Computed values

Compound	Symmetry	System	Theory	Remark	Result	experiment
AgZnSH	R-3m	-	PET-MAD-S 1.6 (machine-learned potential)	without LO-TO splitting	highest phonon wavenumber at q = 0 (without LO–TO splitting) 1545 cm^-1	-
Hg3Zn5S5Se3	P3m1	+2.4% biaxial strain in the (0001) plane, other dimensions held	HSE06	-	computed bandgap energy 0.79 eV	-
ordered AlZr0.5Ti0.5	P4mm	-	WC	-	near-Fermi-level density of states (DOS, window half-width ≈ 0.2 eV) 0.895 states/eV per atom; average Fermi velocity 2.971 10⁵ m/s	-
ScTaO4 (scandium orthotantalate)	P21/c	-	r²SCAN	-	CBM effective mass 0.69 m0	-
PtGe (platinum monogermanide)	P213	-	HSE06	-	near-Fermi-level density of states (DOS, window half-width ≈ 0.2 eV) 0.263 states/eV per atom	-
intermetallic TiTa4Mo	C2/m	under uniaxial strain of +1.5% in the [100] direction	GGA-PBEsol	-	V/N 17.1 Å³/atom	-
intermetallic Li2Mg	Cmcm	-	GGA-PBEsol	-	E_f -0.04 eV/atom	-
cubic CsCdCl3	Pm-3m	+1.5% biaxial strain in the (001) plane	SevenNet-0+D3(BJ) (machine-learned potential)	-	total energy per atom referenced to zero strain 2.448 meV atom⁻¹; mean biaxial stress (tension positive) 0.864 GPa	-
gallium scandium aluminum nitride GaSc3AlN5	P1	-	GGA-PBEsol	doubtful	hole conductivity effective mass (directional harmonic mean) 3.321 m0	-
PSCl	P3m1	-	HSE06+D3(BJ)	-	computed direct gap Eg,dir 1.819 eV; hole conductivity effective mass (directional harmonic mean) 0.770 m0	-
InAl5N4As2	R3	+2.4% equibiaxial strain in (0001)	PET-OMAD-S (machine-learned potential)	-	V/N 16.3 Å³/atom	-
intermetallic NbAuLi	Cmme	keeping the NbAuAg lattice	HISS	-	near-Fermi-level density of states (DOS, window half-width ≈ 0.2 eV) 0.307 states/eV per atom	-
NiGeO3	R3c	-	HLE16	not the ground state; doubtful	hole conductivity effective mass (directional harmonic mean) 6.627 m0	-
In4NP2As	P3m1	-	PET-MAD-S 1.6 (machine-learned potential)	-	E_f -0.16 eV/atom	-
Lu6TeO12	R-3	keeping the Y6TeO12 lattice	GGA-PBEsol	-	lowest optical phonon frequency at Γ (imaginary shown as negative) 76.48 cm^-1	-
calcium magnesium phosphide CaMg2P2	P-3m1	-	PET-OMat-S (machine-learned potential)	-	bulk modulus B0 57 GPa	-
Zr2InAs	R3m	-	LDA	-	near-Fermi-level density of states (DOS, window half-width ≈ 0.2 eV) 0.522 states/eV per atom; average Fermi velocity 3.673 10⁵ m/s	-
silver magnesium gallium selenide AgMg2GaSe4	I-42m	-	GGA-PBEsol	without LO-TO splitting	highest phonon wavenumber at q = 0 (without LO–TO splitting) 282 cm^-1	-
intermetallic Ta3Nb4	I4/mmm	-	GGA-PBEsol	without LO-TO splitting	highest phonon wavenumber at q = 0 (without LO–TO splitting) 208 cm^-1	-
ordered Cd0.2Mg0.8O	I-4m2	-	GGA-PBEsol	-	CBM effective mass 0.34 m0	-
MgAg2SiS4	I-4	-	AK13	-	hole conductivity effective mass (directional harmonic mean) 1.584 m0	-
SiN2	Pa-3	-	HSE06	-	computed bandgap energy 6.75 eV	-
rock-salt CdS	Fm-3m	-	PBEsol on HSE06 bands + SOC	doubtful	spherically averaged electron mobility μn (300 K) 195.4 cm² V⁻¹ s⁻¹; electron mobility at room temperature averaged over directions in the strained plane 195.4 cm² V⁻¹ s⁻¹; μe at room temperature (⊥ strained plane) 195.4 cm² V⁻¹ s⁻¹; p-type carrier mobility at room temperature (orientational average) 26.01 cm² V⁻¹ s⁻¹; ⟨μh⟩ in the strained plane (300 K) 26.01 cm² V⁻¹ s⁻¹; μh (300 K, perpendicular to the strained plane) 26.01 cm² V⁻¹ s⁻¹	CdS (P63mc): electron mobility = 0.034 m²/(V s), or 340 cm²/(V s) (300 K, intrinsic), hole mobility = 0.005 m²/(V s) (300 K, pure)
InB4As2P3	R3m	-	GGA-PBEsol	-	V/N 14.7 Å³/atom	-
Ir4Sb3AsTe4	Cm	-	HSE06	-	Hill shear modulus 83.05 GPa; Young's modulus (Voigt–Reuss–Hill average) 207.6 GPa; Γ-point frequency of the computational cell's topmost phonon branch 243.6 cm^-1; ΔE_mix vs. Pmn21 IrAsTe and Pmn21 IrSbTe 16.32 meV atom⁻¹; Hill-averaged Poisson ratio 0.250; longitudinal wave speed cL in a polycrystal 4.821 km s⁻¹	-
Cu2Te	C2/m	-	HSE06+D3(BJ)	-	computed bandgap energy 0.00 eV	Cu2Te (phase not stated): optical gap = 1.08 eV
ordered Ga0.25Al0.75N	R3m	under 8 GPa pressure	GW (G₀W₀@HSE06)	-	computed direct gap Eg,dir 5.385 eV	Ga0.25Al0.75N (alloy, wurtzite, P63mc): band gap = 5.25 eV (film, 300 K, deep-UV photoluminescence)
wurtzite-kesterite CZSiS	-	under uniaxial strain of -2% in the [100] direction	DD-RSH-CAM	-	computed direct gap Eg,dir 3.752 eV	unstrained Cu2ZnSiS4 (wurtz-stannite, Pmn21): smallest direct gap = 3.48 eV (single crystal, E parallel to c, extrapolated to 0 K, piezoreflectance)
TaTi3C2N2	P3m1	-	PET-OMAD-S (machine-learned potential)	-	elastic stiffness coefficient c44 131.1 GPa; Hill-averaged Poisson ratio 0.254; longitudinal wave speed cL in a polycrystal 7.829 km s⁻¹; polycrystalline transverse sound velocity 4.498 km s⁻¹; elastic Debye temperature θD 683.5 K	-
barium vanadium nitride BaVN3	Cmcm	under 8 GPa pressure	BLYP	-	V/N 15.5 Å³/atom	-
In5GaSb6	C222	-	GGA-PBEsol	without LO-TO splitting	highest phonon wavenumber at q = 0 (without LO–TO splitting) 197 cm^-1	-
3R-silver aluminium oxide	-	[0001], [11-20] shear strain component = +4.5%	WC	-	computed bandgap energy 1.42 eV	unstrained AgAlO2 (3-layer polytype, R-3m): band gap = 3.2 eV (powder, diffuse reflectance)